Simulation summary

hafnon (hafnium silicate), +2% equibiaxial strain in (100)
functional: OFR2
average volume per atom: 11.0 Å³/atom
experiment: unstrained HfSiO4 (I41/amd): volume = 10.73 Å³/atom (diffraction)

Sc3SiN [P4/mbm]
functional: r2SCAN+rVV10
average volume per atom: 16.2 Å³/atom

zirconium monosulfide [P-62m]
functional: HSE
average volume per atom: 19.5 Å³/atom
experiment: ZrS (P4/nmm): volume = 19.88 Å³/atom (diffraction)

ZrSe2Br2 [C2/m], -2.4% biaxial strain in the (001) plane
functional: HSE06+D3
average volume per atom: 27.5 Å³/atom

ordered Sn$_{0.4}$Si$_{0.1}$Ge$_{0.5}$ [Cm]
functional: HSE
average volume per atom: 27.1 Å³/atom

intermetallic Ca$_{2}$ZnNiRu [Cm]
functional: GGA-PBEsol
average volume per atom: 19.1 Å³/atom

WFe4 [I4/mmm]
functional: GGA-PBEsol
average volume per atom: 11.9 Å³/atom

C3 N1 Nb4 [Fmm2]
functional: OFR2
average volume per atom: 11.3 Å³/atom

tantalum monoxide [P4/nmm]
functional: r²SCAN
average volume per atom: 11.4 Å³/atom
experiment: TaO (Fm-3m): volume = 10.50 Å³/atom (diffraction)

ordered HgTeSe$_{1.5}$S$_{0.5}$ [Cm], +1.5% equibiaxial strain in (001)
functional: PET-OMat-S+D3(BJ) (machine-learned potential)
average volume per atom: 26.7 Å³/atom

Bi2 O1 Te2 [Cmc2$_{1}$]
functional: r²SCAN
average volume per atom: 29.8 Å³/atom

intermetallic Au$_{3}$Cu$_{2}$In [P-6m2]
functional: GGA-PBEsol
average volume per atom: 16.1 Å³/atom